| Crystal | Symmetry | Functional | Volume per atom [Å3/atom] | experimental value |
|---|---|---|---|---|
| cubic V2CoMg | F-43m | PBEsol | 13.3 | - |
| monoclinic C6H10F6N2Si | P2/c | LDA | 8.7 | volume = 9.40 Å³/atom (100 K, diffraction) |